CoOsAl₂ (space group P4/mmm, no. 123) / DFT (PBEsol) / volume: 12.5 Å³/atom
NiAs-type MgS (space group P63/mmc) / DFT (PBEsol) / volume: 17.5 Å³/atom [observed: MgS (Fm-3m): volume 17.61 Å³/atom (diffraction)]
NbSiAs (space group P4/nmm, no. 129) / r2SCAN meta-GGA / volume: 16.2 Å³/atom [observed: volume 16.04 Å³/atom (diffraction)]
wurtzite MgSe / DFT (PBEsol) / volume: 26.1 Å³/atom
NiAl₃ (space group P6̄m2, no. 187) / DFT (PBEsol) / volume: 14.2 Å³/atom
WGeC₂ (space group R3m, no. 160) / r2SCAN meta-GGA / volume: 12.5 Å³/atom
HfZrCSi (space group P4/mmm, no. 123) / DFT (PBEsol) / volume: 15.6 Å³/atom
SrSn (space group Cmcm, no. 63) / PET-OMAD-S (machine-learned potential) / volume: 33.5 Å³/atom [observed: volume 34.25 Å³/atom (diffraction)]
AlBN₂ (space group P3m1, no. 156), ε_[11̄00] = -2.25%, uniaxial / DFT (PBEsol) / volume: 8.1 Å³/atom
GaBAsSb (space group R3m, no. 160), +1.6% biaxial strain parallel to (0001) / r2SCAN meta-GGA / volume: 21.1 Å³/atom
fluorite CdF₂, +2.4% biaxial strain parallel to (001) / r2SCAN meta-GGA / volume: 13.5 Å³/atom [observed: unstrained CdF2 (Fm-3m): volume 13.03 Å³/atom (diffraction)]
zinc-blende AlP / rSCAN / volume: 20.5 Å³/atom
ZnTe (space group F-43m), -1% biaxial strain in the (110) plane / DFT (PBEsol) / volume: 27.6 Å³/atom [observed: unstrained ZnTe (F-43m): volume 28.08 Å³/atom (diffraction)]
cubic BaF₂ (space group Fm3̄m, no. 225), ε_[001] = +2.4%, uniaxial / DFT (PBEsol) / volume: 19.7 Å³/atom [observed: unstrained BaF2 (Fm-3m): volume 19.86 Å³/atom (diffraction)]
ZnAl₂O₄ spinel (space group Fd3̄m, no. 227), ε_[001] = +1.6%, uniaxial / DFT (PBEsol) / volume: 9.5 Å³/atom [observed: unstrained ZnAl2O4 (Fd-3m): volume 9.44 Å³/atom (diffraction)]
2H-SnS₂ (space group P3̄m1, no. 164), +2% biaxial strain parallel to (0001) / optB86b-vdW / volume: 23.4 Å³/atom
antifluorite Li2S (space group Fm-3m), at 20 GPa / DFT (PBE) / volume: 11.7 Å³/atom [observed: Li2S (Fm-3m) at ambient pressure: volume 15.62 Å³/atom (diffraction)]
zinc-blende CdSe (space group F-43m), at 3 GPa / LDA+SOC / volume: 26.1 Å³/atom [observed: CdSe (P63mc) at ambient pressure: volume 28.05 Å³/atom (diffraction)]
MgPbSe2 (space group P4/mmm) / DFT (PBEsol) / volume: 25.0 Å³/atom
NbFeAs (space group F-43m) / PET-OMAD-S (machine-learned potential) / volume: 15.0 Å³/atom
Ni₃PdIn₂ (space group P6̄m2, no. 187) / r2SCAN meta-GGA / volume: 16.1 Å³/atom
rock-salt CaS (space group Fm3̄m, no. 225), ε_[001] = -1%, uniaxial / DFT (PBEsol) / volume: 22.2 Å³/atom [observed: unstrained CaS (Fm-3m): volume 23.03 Å³/atom (diffraction)]
3C-SiC / DFT (PBE) / volume: 10.6 Å³/atom [observed: volume 10.35 Å³/atom (diffraction)]
MgZn₂Se₃ (space group I4̄m2, no. 119) / PET-OMat-S (machine-learned potential) / volume: 24.7 Å³/atom
fergusonite LaNbO₄ (space group C2/c, no. 15), under an applied pressure of 8 GPa / DFT (PBE) / volume: 13.3 Å³/atom [observed: LaNbO4 (C2/c) at ambient pressure: volume 13.95 Å³/atom (diffraction)]
α-Sn, +2.4% biaxial strain parallel to (111) / r²SCAN+rVV10 / volume: 36.1 Å³/atom [observed: unstrained Sn (Fd-3m): volume 34.19 Å³/atom (diffraction)]
HfScN₂ (space group P4/nmm, no. 129), superlattice with 2/2 periodicity / DFT (PBE) / volume: 11.6 Å³/atom
cubic antiperovskite MgCNi₃, -3% biaxial strain parallel to (001) / MACE-MPA-0 (machine-learned potential) / volume: 10.6 Å³/atom
half-Heusler YPtSb, under an applied pressure of 0.5 GPa / PET-OMAD-S (machine-learned potential) / volume: 23.1 Å³/atom [observed: YPtSb (F-43m) at ambient pressure: volume 23.05 Å³/atom (diffraction)]
rock-salt HfB (space group Fm3̄m, no. 225) / BLYP / volume: 14.6 Å³/atom
NiAs-type SnCu (space group P63/mmc), +2.4% biaxial strain in the (0001) plane / SevenNet-l3i5 (machine-learned potential) / volume: 19.8 Å³/atom [observed: unstrained SnCu (P63/mmc): volume 19.33 Å³/atom (diffraction)]
zinc-blende AlAs (space group F4̄3m, no. 216) / MACE-MPA-0 (machine-learned potential) / volume: 23.4 Å³/atom [observed: volume 22.67 Å³/atom (diffraction)]